TlCu4Se3 (P4/mmm) by r2SCAN meta-GGA → average volume per atom 19 Å³/atom
Cs3HoSc2Te6 (C2/m) by r2SCAN+rVV10 → average volume per atom 36 Å³/atom
Mg4Sc3Si8O24 (P2, no. 3) by r2SCAN meta-GGA → average volume per atom 11 Å³/atom
Ba2Mg4GaSi3 (P-4m2, no. 115) by r2SCAN meta-GGA → average volume per atom 25 Å³/atom
PrMgSn (Pnma) by r2SCAN meta-GGA → average volume per atom 27 Å³/atom
LaCrO3 (Imma) by r2SCAN+U → average volume per atom 12 Å³/atom; vs experiment: LaCrO3 (Pnma): volume 11.76 Å³/atom (293 K, diffraction)
MnTa3(PO4)6 (P1) by r2SCAN+U → average volume per atom 14 Å³/atom
PdAuAl4 (P4/mmm, no. 123) by r2SCAN meta-GGA → average volume per atom 18 Å³/atom
Ti2Ni2Cu2InAl (P-4m2, no. 115) by r2SCAN meta-GGA → average volume per atom 14 Å³/atom
La3CoIn (Pm-3m, no. 221) by r2SCAN meta-GGA → average volume per atom 30 Å³/atom
Ho5Os4Ge10 (P4/mbm) by r2SCAN meta-GGA → average volume per atom 19 Å³/atom
NdRuSn3 (Pm-3n, no. 223) by r2SCAN meta-GGA → average volume per atom 23 Å³/atom
RbLiCrO4 (P63, no. 173) by r2SCAN meta-GGA → average volume per atom 16 Å³/atom; vs experiment: volume 16.92 Å³/atom (diffraction)
Hf5TaC4 (C2/m, no. 12) by r2SCAN meta-GGA → average volume per atom 14 Å³/atom
Nb2Mn3Rh (P63/mmc, no. 194) by r2SCAN meta-GGA → average volume per atom 15 Å³/atom
Y5ZrCu4 (P4/mmm, no. 123) by r2SCAN meta-GGA → average volume per atom 22 Å³/atom
NdNiGa2 (Cmmm, no. 65) by r2SCAN meta-GGA → average volume per atom 19 Å³/atom; vs experiment: volume 19.02 Å³/atom (diffraction)
La3PS2 (P-3m1, no. 164) by r2SCAN+rVV10 → average volume per atom 26 Å³/atom
Ti2RhSi2 (P4/mbm, no. 127) by r2SCAN meta-GGA → average volume per atom 15 Å³/atom
RbLiCdO2 (C2/m, no. 12) by r2SCAN meta-GGA → average volume per atom 16 Å³/atom
PbMnIrO6 (P-31c, no. 163) by r2SCAN+U → average volume per atom 13 Å³/atom
CaCuScTe3 (Cmcm) by r2SCAN+rVV10 → average volume per atom 26 Å³/atom
NdPmAl2O6 (Imm2, no. 44) by r2SCAN meta-GGA → average volume per atom 11 Å³/atom
Na2Pb2USe6 (C2/m) by r2SCAN+rVV10 → average volume per atom 28 Å³/atom
LaIrSn2 (Immm) by r2SCAN meta-GGA → average volume per atom 25 Å³/atom
Ru5Ir3 (Pmm2, no. 25) by r2SCAN meta-GGA → average volume per atom 14 Å³/atom
RbTaSBr4 (C2, no. 5) by r2SCAN+rVV10 → average volume per atom 30 Å³/atom
SrPbAc2O6 (R3) by r2SCAN meta-GGA → average volume per atom 17 Å³/atom
Mo3B2 (Immm, no. 71) by r2SCAN meta-GGA → average volume per atom 12 Å³/atom
CsZnScS3 (Cmcm, no. 63) by r2SCAN+rVV10 → average volume per atom 25 Å³/atom
Cs2MgMnH6 (P-3m1, no. 164) by r2SCAN meta-GGA → average volume per atom 17 Å³/atom
Ta2VPt (P42/mmc) by r2SCAN meta-GGA → average volume per atom 16 Å³/atom